First-principles data

1. monoclinic Bi<sub>2</sub>Cs<sub>2</sub>PaS<sub>6</sub> (#12): HSE theoretical band gap 2.0 eV
2. rhombohedral AuSe<sub>2</sub>Sn (#166): r²SCAN+rVV10 EFG V<sub>zz</sub> (Sn) 1.43 ×10²¹ V/m², electric field gradient asymmetry η at the tin nucleus 0.00, EFG V<sub>zz</sub> (Se) 5.27 ×10²¹ V/m², electric field gradient asymmetry η at the selenium nucleus 0.00
3. monoclinic Co<sub>2</sub>LaY<sub>3</sub> (#12): r²SCAN nearest-neighbour spacing d(Co–Co) 2.32 Å, La–Co nearest-neighbor distance 2.74 Å, Y–Co nearest-neighbor distance 2.79 Å
4. hexagonal Ni<sub>3</sub>ScZn<sub>2</sub> (#191): r²SCAN free-carrier plasma energy without interband screening 4.47 eV, minimum principal-axis bare plasma energy ħω_p,min 3.23 eV, lowest-energy plasmon 12.54 eV, plasmonic quality factor −ε<sub>1</sub>/ε<sub>2</sub> at 633 nm 0.82, solar absorptance α<sub>s</sub> (opaque) 34 %, visible transmittance T<sub>vis</sub> at a film thickness of 10 nm 33 %
5. orthorhombic cobalt diantimonide: r²SCAN density of states at the Fermi level 0.28 per eV per atom
6. monoclinic ClGdS (#14): r²SCAN+rVV10 Gd–S nearest-neighbor distance 2.74 Å, Gd–Cl nearest-neighbor distance 2.81 Å
7. monoclinic AuZn (#10): r²SCAN reflectance at a wavelength of 450 nm 66 %, reflectance at a wavelength of 550 nm 66 %, reflectance at a wavelength of 633 nm 69 %, reflectance at a wavelength of 650 nm 73 %
8. rhombohedral PPt<sub>6</sub>SiSr<sub>2</sub> (#166): r²SCAN C11 202 GPa, C12 103 GPa, C13 115 GPa, C33 172 GPa, C44 34.0 GPa, C14 -11.3 GPa
9. half-Heusler LuNiSb: r²SCAN cell volume per atom 20 Å3/atom [observed: volume = 20.04 Å³/atom (diffraction)]
10. orthorhombic ErRhSi (#62): r²SCAN reflectance dip wavelength 630 nm, reflectance at the dip 42 %
11. tetragonal BeN<sub>4</sub>Si<sub>2</sub>Zn (#82): r²SCAN conduction-band effective mass 0.44 m₀
12. cubic Br<sub>6</sub>Cs<sub>2</sub>NaU (#225): r²SCAN+U shifted to the HSE06 gap long-wavelength index of refraction 1.75, clamped-ion dielectric permittivity ε(∞) 3.08, refractive index at a wavelength of 589 nm 1.81, Abbe number 15, E<sub>onset</sub> (direct absorption, α = 1/μm) 2.98 eV, theoretical absorption onset energy minus bandgap 0.03 eV
13. CsHf2(PO4)3 (R-3c): r²SCAN shifted to the HSE06 gap E<sub>onset</sub> (direct absorption, α = 1/μm) 7.27 eV, theoretical absorption onset energy minus bandgap 0.16 eV, E<sub>onset</sub> (direct absorption, α = 10/μm) 7.36 eV, 589 nm absorption coefficient due to k-conserving transitions 0.00 per μm, ideal solar cell efficiency for a 0.5 μm thick absorber with direct absorption only 0.0 %
14. TlCu6S4 (I4/mmm): r²SCAN Cu–S nearest-neighbor distance 2.27 Å, Tl–S nearest-neighbor distance 3.39 Å
15. monoclinic AsBe<sub>2</sub>H<sub>2</sub>Na (#11): r²SCAN C11 27.0 GPa, C12 8.3 GPa, C13 18.7 GPa, C22 129 GPa, C23 8.4 GPa, C33 46.5 GPa
16. trigonal BGe<sub>6</sub>Ta<sub>10</sub> (#162): r²SCAN σ<sub>abs</sub>/V for a small spherical nanoparticle in water at λ = 400–700 nm 13 μm²/μm³, σ<sub>abs</sub>/V for a small spherical nanoparticle in water at λ = 700–1350 nm 4.6 μm²/μm³